First-principles data

Calculations on a neutral Mg monovacancy (14-fold site) in CuAuRh2Mg4 [R-3m] (32 atoms/cell) with r2SCAN+SOC yield a density of states within about 0.4 eV of the Fermi level of 0.349 states/eV per atom. Calculations on Li substituting for Ag in Ag4In [I4/m] (3.12% Li) with HSE06 (remark: doubtful) yield a density of states within about 0.4 eV of the Fermi level of 0.228 states/eV per atom. With r2SCAN, we obtain for rock-salt ThN [Fm-3m] a volume of 17 Å³ per atom. In the lab, it shows a volume of 17.01 Å³/atom (diffraction). With vdW-DF-cx, we obtain for a neutral Te self-interstitial in Pt5S4Se3Te3 [P3m1] (45 atoms per supercell, pure elements as reference) (remark: doubtful: it includes the strain energy of another functional's geometry) a defect formation energy of 2.2 eV.